Computed values

| formula | space group | case | functional | remark | result | experiment |
|---|---|---|---|---|---|---|
| H4ScNF4 | I4/mcm | at 4 GPa | HSE06 hybrid DFT | - | calculated band gap 8.36 eV | - |
| 27R-SiC | R3m | -0.8% uniaxial strain along [11-20] | GFN1-xTB (tight binding) | - | calculated smallest direct gap 3.096 eV | unstrained SiC (3C, F-43m): smallest direct gap 6.0 eV (298 K) |
| B3 AlSb | - | on the lattice of GaSb | DFT (PBE) | without LO-TO splitting | highest zone-center phonon 306 cm-1 | unstrained AlSb (F-43m): highest zone-centre phonon 319 cm⁻¹ (infrared reststrahlen reflectivity) |
| AuCrTe2 | P-3m1 | - | MACE-MPA-0 (machine-learned potential) | not the ground state; without LO-TO splitting | highest zone-center phonon 165 cm-1 | - |
| Cd2HgTe3 | C222 | +1% biaxial strain in the (001) plane | DFT (PBE) | - | volume 36.7 Å³/atom | - |
| cubic K2SnBr6 | Fm-3m | -1.5% biaxial strain in the (110) plane | DFT (PBE) | - | volume 34.9 Å³/atom | - |
| Fe6CoNi5 | P4/mmm | - | DFT-LDA | - | density of states within about 0.4 eV of the Fermi level 1.076 states/eV per atom; spin polarisation near the Fermi level -10.83 %; largest spin moment on one atom 2.422 μB | - |
| K4PCl | P-6m2 | - | PET-MAD-S 1.6 (machine-learned potential) | - | lowest optical phonon at the zone centre (negative if imaginary) 49.83 cm⁻¹ | - |